{"compound": "K3CrMn2P3 (potassium chromium manganese phosphide)", "space_group": "Cmme, orthorhombic", "method": "DFT-r2SCAN", "maximum local magnetic moment [μB]": 3.86, "Js [T]": 0.00, "E(lowest non-FM order) − E(FM) [meV per magnetic atom]": -340}
{"compound": "Ti2MoFe6", "space_group": "P-3m1", "method": "DFT-r2SCAN", "density [g/cm3]": 7.55, "ΔE vs. competing phases [meV atom⁻¹]": 109, "cohesive energy [eV per atom]": 4.81, "D(EF) [per eV per atom]": 0.54}
{"compound": "U2Os3Si (uranium osmium silicide)", "space_group": "P63/mmc, hexagonal", "system": "(10-11) face", "method": "DFT-r2SCAN", "workfunction [eV]": 3.18}
{"compound": "Co2FeGa intermetallic", "space_group": "Fm-3m, cubic", "system": "double counting: fixed, bands: r2scan, kelvin: 600", "method": "r2SCAN+DMFT at 600 K with a fixed double counting, paramagnetic", "Eg (DMFT, paramagnetic) [eV]": 0.0, "largest persistent on-site moment along one axis in the paramagnetic DMFT solution [μB]": 2.61, "largest instantaneous local magnetic moment along one axis from DMFT [μB]": 2.82, "experimental value": "Co2FeGa (Fm-3m): band gap = 0 eV (metallic, no gap)"}
{"compound": "In7Ge3 (indium germanide)", "space_group": "C2/m, monoclinic", "method": "DFT-r2SCAN", "density [g/cm3]": 6.46, "cohesive energy [eV per atom]": 2.82, "D(EF) [per eV per atom]": 0.32}
{"compound": "In3WN5 (indium tungsten nitride)", "space_group": "P21, monoclinic", "method": "DFT-r2SCAN", "heat of formation [eV per atom]": -0.15}
{"compound": "V6InSn intermetallic", "space_group": "Pm-3, cubic", "system": "double counting: fixed, bands: pbesol, kelvin: 600", "method": "PBEsol+DMFT at 600 K with a fixed double counting, paramagnetic", "Eg (DMFT, paramagnetic) [eV]": 0.0, "DMFT mass enhancement": 1.58, "Sommerfeld coefficient γ per formula unit from DMFT [mJ/(mol K²)]": 65.2, "largest persistent on-site moment along one axis in the paramagnetic DMFT solution [μB]": 0.63, "largest instantaneous local magnetic moment along one axis from DMFT [μB]": 2.04}
{"compound": "LaMnAlO4 (lanthanum manganese aluminum oxide)", "space_group": "P4/nmm, tetragonal", "method": "r2SCAN+U", "volume per atom [A^3/atom]": 12.0}
{"compound": "Ti2RuO6", "space_group": "P21/c", "method": "r2SCAN+U", "incompressibility [GPa]": 242}
{"compound": "LaAgRuO4 (lanthanum silver ruthenium oxide)", "space_group": "Pmc21, orthorhombic", "method": "r2SCAN+U", "volume per atom [A^3/atom]": 14.7}
{"compound": "(01-18)-oriented beryllium carbonate surface", "space_group": "R-3c, rhombohedral", "method": "DFT-r2SCAN", "E_vac − E_VBM [eV]": 6.50}
{"compound": "FNbO3Sn", "space_group": "Pna21, orthorhombic", "method": "DFT-HSE06", "computed band gap [eV]": 3.98}
{"compound": "NiTaO4 (nickel tantalum oxide)", "space_group": "I41md, tetragonal", "method": "DFT-HSE06", "maximum local magnetic moment [μB]": 1.01, "Js [T]": 0.18, "E(lowest non-FM order) − E(FM) [meV per magnetic atom]": 13}
{"compound": "RbMgScF6 (rubidium magnesium scandium fluoride)", "space_group": "Imma, orthorhombic", "system": "treated as non-magnetic", "method": "r2SCAN+rVV10", "density [g/cm3]": 3.13, "cohesive energy [eV per atom]": 5.23}
{"compound": "Mn2PdBi2", "space_group": "P3m1", "method": "r2SCAN+rVV10", "volume per atom [A^3/atom]": 22.6}
{"compound": "CuPtMo2S6 (copper platinum molybdenum sulfide)", "space_group": "P2/m, monoclinic", "method": "r2SCAN+rVV10", "magnetic moment [μ_B/atom]": 0.00}